First-principles data

Compound & Symmetry & System & Theory & Remark & Result & expt. \\
\hline
orthorhombic Ti5In & Cmmm, No. 65 & - & r²SCAN & - & N(E) within ~0.2 eV of EF 1.274 states/eV per atom & - \\
cubic Ag7Ge & Fm-3m, No. 225 & +0.5% biaxial strain in the (001) plane & SOGGA & - & N(E) within ~0.2 eV of EF 0.270 states/eV per atom; energy difference ΔE with respect to the unstrained lattice 0.158 meV per atom; mean in-plane stress (negative in compression) 0.383 GPa & - \\
cubic Laves phase ZrCo2 & - & - & MS2 & - & N(E) within ~0.2 eV of EF 1.267 states/eV per atom & - \\
cubic Ni2VAl & Fm-3m, No. 225 & - & MVS & - & N(E) within ~0.2 eV of EF 0.902 states/eV per atom; Fermi-surface average of vF 2.324 10⁵ m/s & - \\
CsPtF6 & R-3m & -3% uniaxial strain along [1-100], other dimensions held & v2-sregTM & doubtful: a control may not isolate what it is meant to, or may not be quite as described & N(E) within ~0.2 eV of EF 1.574 states/eV per atom & - \\
YNiLi & Pmma & - & TM & - & N(E) within ~0.2 eV of EF 0.757 states/eV per atom & - \\
trigonal Ti5Mo & P-3m1, No. 164 & on the lattice of V5Mo & LDA & - & N(E) within ~0.2 eV of EF 1.438 states/eV per atom & - \\
monoclinic Y4SeTe5 & C2/m, No. 12 & - & r²SCAN & - & N(E) within ~0.2 eV of EF 0.067 states/eV per atom; G_VRH 20.11 GPa; Hill Young's modulus EH 50.32 GPa; VRH Poisson's ratio 0.251; longitudinal acoustic velocity (polycrystalline average) 3.405 km/s; vt (polycrystal) 1.963 km/s & - \\
B2 CoGa & Pm-3m, No. 221 & +2.4% uniaxial strain along [001] & LDA & - & N(E) within ~0.2 eV of EF 0.581 states/eV per atom; Fermi-surface average of vF 3.019 10⁵ m/s; energy difference ΔE with respect to the unstrained lattice 0.442 meV per atom; σ (uniaxial, tension positive) 0.777 GPa & - \\
tetragonal TaMo8 & I4/mmm, No. 139 & - & optPBE-vdW & - & N(E) within ~0.2 eV of EF 0.578 states/eV per atom & - \\
tetragonal Zr3V2C3N2 & I4/mmm, No. 139 & - & HSE06 & - & N(E) within ~0.2 eV of EF 0.370 states/eV per atom & - \\
orthorhombic TaMoAsP & Imm2, No. 44 & +1.5% uniaxial strain along [100] & PBEsol & - & N(E) within ~0.2 eV of EF 0.381 states/eV per atom; Fermi-surface average of vF 4.861 10⁵ m/s; energy difference ΔE with respect to the unstrained lattice 2.933 meV per atom; σ (uniaxial, tension positive) 3.997 GPa & - \\
orthorhombic AuCuTe & Cmcm, No. 63 & - & PBEsol & - & N(E) within ~0.2 eV of EF 0.215 states/eV per atom & - \\
tetragonal BaZnGa2Ge & I-4m2, No. 119 & - & SOGGA & - & N(E) within ~0.2 eV of EF 0.278 states/eV per atom & - \\
orthorhombic Ru3Ga2B2 & Cmmm, No. 65 & +3.6% uniaxial strain along [001] & optPBE-vdW & - & N(E) within ~0.2 eV of EF 0.547 states/eV per atom & - \\
L21 MnCo2Si & - & +1% biaxial strain in the (111) plane & r²SCAN & - & N(E) within ~0.2 eV of EF 0.285 states/eV per atom; Fermi-surface average of vF 5.604 10⁵ m/s; spin polarization P close to the Fermi level 97.86 %; largest local spin magnetic moment μ_spin 3.171 μB; energy difference ΔE with respect to the unstrained lattice 3.442 meV per atom; mean in-plane stress (negative in compression) 4.951 GPa & unstrained MnCo2Si (L21, Fm-3m): ordered moment = 3.6 μB (for Mn) \\
Pt4S & P-421c & at 10 GPa & SCAN & - & N(E) within ~0.2 eV of EF 0.448 states/eV per atom & - \\
tetragonal Sc2IrRuCo4C2 & I4/mmm, No. 139 & - & SOGGA & - & N(E) within ~0.2 eV of EF 0.553 states/eV per atom; spin polarization P close to the Fermi level -45.48 %; largest local spin magnetic moment μ_spin 0.304 μB & - \\
tetragonal YCu2Sn2 & P4/nmm, No. 129 & +2% biaxial strain in the (001) plane, other dimensions held & HSE12s & doubtful & N(E) within ~0.2 eV of EF 0.270 states/eV per atom & - \\
tetragonal Y4Ag3Zn & P4/mmm, No. 123 & +2% biaxial strain in the (001) plane, other dimensions held & LDA & - & N(E) within ~0.2 eV of EF 0.748 states/eV per atom & - \\
cubic Cu3BiSe4 & P-43m, No. 215 & on the lattice of Cu3BiS4 & PBEsol & - & N(E) within ~0.2 eV of EF 0.386 states/eV per atom & - \\
tetragonal PbSiAs2 & I-42d, No. 122 & - & optB88-vdW & - & N(E) within ~0.2 eV of EF 0.030 states/eV per atom & - \\
HfSn2 & Cmcm & - & r²SCAN & doubtful & N(E) within ~0.2 eV of EF 0.322 states/eV per atom & - \\
orthorhombic lanthanum iron oxide (LaFeO3) & Imma, No. 74 & +0.8% biaxial strain in the (001) plane & r²SCAN & - & N(E) within ~0.2 eV of EF 0.150 states/eV per atom; spin polarization P close to the Fermi level -28.67 %; largest local spin magnetic moment μ_spin 4.048 μB; energy difference ΔE with respect to the unstrained lattice 1.247 meV per atom; mean in-plane stress (negative in compression) 2.187 GPa & unstrained LaFeO3 (Pnma): ordered moment = 4.65 μB (for Fe, 43 K, neutron powder diffraction) \\
Heusler-type trimanganese silicide & - & - & PBEsol & doubtful & N(E) within ~0.2 eV of EF 0.975 states/eV per atom; Fermi-surface average of vF 1.823 10⁵ m/s; spin polarization P close to the Fermi level 74.69 %; largest local spin magnetic moment μ_spin 2.190 μB & ordered moment = 0.19 μB (DO3, for Mn, A,C site) \\
CoRuNiSi6 & P3m1 & - & HSE06 & - & N(E) within ~0.2 eV of EF 0.254 states/eV per atom & - \\
hexagonal CaLa2Zn6 & P6/mmm, No. 191 & - & HSE06 & - & N(E) within ~0.2 eV of EF 0.499 states/eV per atom & - \\
tetragonal MgNi2Al & P4/mmm, No. 123 & - & TM & - & N(E) within ~0.2 eV of EF 0.529 states/eV per atom; Fermi-surface average of vF 4.653 10⁵ m/s & - \\
Nb5W4Co & P4/mmm & -1.5% biaxial strain in the (100) plane & PBEsol & not the ground state; doubtful & N(E) within ~0.2 eV of EF 0.781 states/eV per atom; energy difference ΔE with respect to the unstrained lattice 9.298 meV per atom; mean in-plane stress (negative in compression) -6.010 GPa & - \\
tetragonal BAlPSb & P-4m2, No. 115 & - & rSCAN & - & N(E) within ~0.2 eV of EF 0.108 states/eV per atom & - \\
tetragonal YGaCu2O2Se2 & P4mm, No. 99 & - & HSE06 & - & N(E) within ~0.2 eV of EF 0.130 states/eV per atom & - \\
tetragonal La5As4Sb & I4/mmm, No. 139 & +0.75% biaxial strain in the (001) plane & HSE06 & - & N(E) within ~0.2 eV of EF 0.040 states/eV per atom & - \\